Computed values

InBAsSb (R3m) by r²SCAN+rVV10 → E_f 0.11 eV atom⁻¹
YSc2N3 (Immm), +0.5% uniaxial strain along [100] by SevenNet-l3i5 (machine-learned potential) → lowest optical phonon frequency at Γ (imaginary shown as negative) 178.9 1/cm
cobalt palladium nickel germanide CoPd₂NiGe₄ (Pm) by DFT-LDA (remark: without LO-TO splitting) → highest Γ-point phonon frequency 289 1/cm
PtSn₄ intermetallic (Ccce) by DFT-LDA → mean atomic volume 22.9 Å^3/atom [observed: volume = 23.39 Å³/atom (diffraction)]
ordered Na₀.₅Li₀.₅BiO₃ (R3) by MACE-MPA-0 (machine-learned potential) → lowest optical phonon frequency at Γ (imaginary shown as negative) 118.8 1/cm
HInO2 (Pmn21), -3.6% biaxial strain in the (001) plane, other dimensions held by GGA-PBE → lowest optical phonon frequency at Γ (imaginary shown as negative) 98.94 1/cm, mean clamped-ion dielectric constant 4.121, directionally averaged long-wavelength refractive index 2.030
La2BiAlO6 (P-6m2) by SCAN → direction-averaged hole mass m_h (harmonic mean) 1.054 mₑ
copper hafnium nitride CuHfN₂ (P3m1) by rSCAN → calculated E_g 0.00 eV
SnSTe (P6̄m2) by PBE+D3(BJ) → mean atomic volume 25.1 Å^3/atom
ordered TiNCl₀.₅Br₀.₅ (Pmm2) by PBE+D3(BJ) (remark: without LO-TO splitting) → highest Γ-point phonon frequency 646 1/cm
SbAs (R3m) by GGA-PBEsol → lowest optical phonon frequency at Γ (imaginary shown as negative) 117.0 1/cm
RuNiAl2 (P4/mmm) by TPSS (remark: doubtful: it includes the strain energy of another functional's geometry) → E_f -0.69 eV atom⁻¹
TiWZn₆ intermetallic (P4/mmm), (001) biaxial strain, ε = +3% by vdW-DF2 → mean atomic volume 15.8 Å^3/atom
ordered Sr₀.₅Ca₀.₅ZrO₃ (P4/mmm) by PBE0@PBE → calculated E_g 5.93 eV
platinum palladium nickel silicide PtPd₂NiSi₄ (Pm), at 3 GPa by GGA-PBE → mean atomic volume 14.3 Å^3/atom
A-type Y2O3 (P-3m1), at 3 GPa by PET-MAD-S 1.6 (machine-learned potential) → mean atomic volume 13.3 Å^3/atom [observed: Y2O3 (Ia-3) at ambient pressure: volume = 14.90 Å³/atom (295 K, diffraction)]